Simulation summary

Crystal & Symmetry & experiment & Method & Remark & Heat of formation [eV atom⁻¹] \\
\hline
wurtzite BeO & P63mc & formation enthalpy -609.4 kJ/mol (298 K, Kubaschewski thermochemical tables) & LDA & - & -3.05 \\
IrScSi$_3$ & I4mm, No. 107 & - & PET-MAD-S 1.6 (machine-learned potential) & - & -0.66 \\
ordered Ta$_{0.5}$Nb$_{0.5}$Ru & P4/mmm, No. 123 & - & PBEsol & - & -0.26 \\
ordered Zr$_{0.5}$Hf$_{0.5}$N & P$\bar{6}$m2, No. 187 & - & PBEsol & - & -1.87 \\
Ni3Pb2S2 & R-3m & - & LDA & doubtful: it includes the strain energy of another functional's geometry & -0.43 \\
LuRu2Sn & Fm-3m & - & LDA & - & -0.39 \\
ordered Nb$_{0.5}$Ta$_{0.5}$Mo & Cmmm, No. 65 & - & PET-OMat-S (machine-learned potential) & - & -0.08 \\
CdZnTe2 & P-4m2 & - & PBEsol & - & -0.37 \\